Computed values

We ran PET-MAD-S 1.6 (machine-learned potential) on VTi3Si2Ge2 (space group Pmmm) and found that its volume is 15 Å³ per atom. We ran DFT (PBE) on ordered Sn0.5Ge0.25Si0.25 (space group P3m1) (under uniaxial strain of +1% in the [0001] direction) and found that its volume is 29 Å³ per atom. We ran SevenNet-l3i5 (machine-learned potential) on ordered Si0.5Ge0.5 (space group R-3m) (+2% biaxial strain parallel to (0001)) and found that its volume is 22 Å³ per atom. We ran PBE+U on Eu5CuSb3 (space group P63/mcm) and found that its volume is 32 Å³ per atom. We ran DFT-LDA on NiSe (space group R3m) and found that its volume is 15 Å³ per atom. As measured, NiSe (P63/mmc) has a volume of 15.51 Å³/atom (diffraction). When Sc12MnCoTe4 (space group P-62m) (+2.25% biaxial strain parallel to (0001)) is calculated with MACE-MPA-0 (machine-learned potential), the volume is 23 Å³ per atom. We ran DFT (PBEsol) on AgAl (space group P-6m2) and found that its volume is 16 Å³ per atom. In the lab, AgAl (R-3m) shows a volume of 17.18 Å³/atom (diffraction). When Mg2PBr (space group R3m) (-3% biaxial strain in the (11-20) plane) is calculated with DFT (PBEsol), the volume is 26 Å³ per atom.